Ir, biaxially strained by +3% in the (001) plane
functional: GGA-PBE
cell volume per atom: 14.9 A^3/atom
expt.: unstrained Ir (Fm-3m): volume = 14.15 Å³/atom (diffraction)

AlBPSb in P3m1, #156
functional: DFT-LDA
cell volume per atom: 19.1 A^3/atom

ZnTe, under 1 GPa
functional: bond-order (force field)
cell volume per atom: 26.9 A^3/atom
expt.: ZnTe (F-43m) at ambient pressure: volume = 28.22 Å³/atom (diffraction)

zinc-blende AlP in F-43m, -0.8% biaxial strain in the (110) plane
functional: WC
cell volume per atom: 20.3 A^3/atom

Ta₂W₃ in R3̄m, #166
functional: PBE+rVV10L
cell volume per atom: 16.8 A^3/atom

NiAs-type ScTe
functional: GGA-PBEsol
cell volume per atom: 24.6 A^3/atom

zinc-blende InP in F-43m, -1.5% uniaxial strain along [001]
functional: revPBE
cell volume per atom: 27.0 A^3/atom
expt.: unstrained InP (F-43m): volume = 25.27 Å³/atom (diffraction)

fluorite-type CoSi2 in Fm-3m
functional: GGA-PBEsol
cell volume per atom: 12.5 A^3/atom
expt.: volume = 12.87 Å³/atom (diffraction)

LaRu₂Si₂ in Fmmm, #69
functional: PET-OMAD-S (machine-learned potential)
cell volume per atom: 17.4 A^3/atom

CdTe, under 4.5 GPa
functional: LAK
cell volume per atom: 34.0 A^3/atom
expt.: CdTe (F-43m) at ambient pressure: volume = 34.01 Å³/atom (diffraction)

zinc-blende ZnO
functional: GGA-PBEsol
cell volume per atom: 11.8 A^3/atom
expt.: ZnO (P63mc): volume = 11.90 Å³/atom (293 K, diffraction)

hexagonal La₂O₃, uniaxially strained by -3.6% along [0001]
functional: GGA-PBEsol
cell volume per atom: 15.7 A^3/atom
expt.: unstrained La2O3 (Ia-3): volume = 18.62 Å³/atom (diffraction)

Be in P6₃/mmc, #194, under 10 GPa
functional: GGA-PBEsol
cell volume per atom: 7.3 A^3/atom
expt.: Be (P63/mmc) at ambient pressure: volume = 8.11 Å³/atom (diffraction)

face-centered cubic Li
functional: GGA-PBEsol
cell volume per atom: 20.1 A^3/atom
expt.: volume = 21.35 Å³/atom (diffraction)

wurtzite MgSe in P63mc, at 6 GPa
functional: DFT-LDA
cell volume per atom: 23.0 A^3/atom

AlN, biaxially strained by +1% in the (101̄0) plane
functional: MEAM (force field)
cell volume per atom: 10.5 A^3/atom
expt.: unstrained AlN (P63mc): volume = 10.43 Å³/atom (diffraction)

magnesite (MgCO₃) in R3̄c, #167, under 6 GPa
functional: PET-MAD-S 1.6 (machine-learned potential)
cell volume per atom: 8.8 A^3/atom
expt.: MgCO3 (R-3c) at ambient pressure: volume = 9.31 Å³/atom (diffraction)

cubic BN, uniaxially strained by -2% along [110]
functional: PBE+D3(BJ)
cell volume per atom: 5.8 A^3/atom
expt.: unstrained BN (F-43m): volume = 5.91 Å³/atom (diffraction)

α-quartz SiO2 in P3121, +1.2% biaxial strain in the (0001) plane
functional: BKS (force field)
cell volume per atom: 13.0 A^3/atom
expt.: unstrained SiO2 (P3221): volume = 12.54 Å³/atom (diffraction)

BaMg₂Sb₂ in P3̄m1, #164, under 4.5 GPa
functional: GGA-PBEsol
cell volume per atom: 28.8 A^3/atom
expt.: BaMg2Sb2 (P-3m1) at ambient pressure: volume = 31.92 Å³/atom (diffraction)

MgNi2Sb in Fm-3m
functional: WC
cell volume per atom: 14.4 A^3/atom
expt.: volume = 13.84 Å³/atom (diffraction)

zinc-blende BAs
functional: r²SCAN
cell volume per atom: 13.7 A^3/atom
expt.: volume = 13.63 Å³/atom (diffraction)

NbRu₂Ti in Fm3̄m, #225
functional: GGA-PBEsol
cell volume per atom: 14.8 A^3/atom

ordered Na₀.₂₅Li₁.₇₅Se in P4̄3m, #215
functional: PET-OMAD-S (machine-learned potential)
cell volume per atom: 18.7 A^3/atom

Be2C in Fm-3m, -1.6% biaxial strain in the (001) plane
functional: GGA-PBE
cell volume per atom: 6.6 A^3/atom
expt.: unstrained Be2C (Fm-3m): volume = 6.77 Å³/atom (diffraction)

α-Ti, under 3 GPa
functional: RPBE
cell volume per atom: 17.4 A^3/atom
expt.: Ti (P63/mmc) at ambient pressure: volume = 17.64 Å³/atom (diffraction)

α-Pt₂Si
functional: r²SCAN
cell volume per atom: 15.4 A^3/atom
expt.: volume = 15.49 Å³/atom (diffraction)

ordered Sc₀.₅Al₀.₅N in P3m1, #156, biaxially strained by -1.2% in the (0001) plane
functional: DFT-LDA
cell volume per atom: 11.8 A^3/atom

AlSb in F-43m, -1.5% uniaxial strain along [110]
functional: SevenNet-0 (machine-learned potential)
cell volume per atom: 30.1 A^3/atom
expt.: unstrained AlSb (F-43m): volume = 28.86 Å³/atom (diffraction)

Au, biaxially strained by +3% in the (110) plane
functional: r²SCAN
cell volume per atom: 18.0 A^3/atom
expt.: unstrained Au (Fm-3m): volume = 16.96 Å³/atom (diffraction)

Li2AgPb in F-43m
functional: PET-OMAD-S (machine-learned potential)
cell volume per atom: 18.3 A^3/atom
expt.: volume = 18.61 Å³/atom (diffraction)

rock-salt NbC, under 2.5 GPa
functional: GGA-PBE
cell volume per atom: 11.3 A^3/atom
expt.: NbC (Fm-3m) at ambient pressure: volume = 11.16 Å³/atom (diffraction)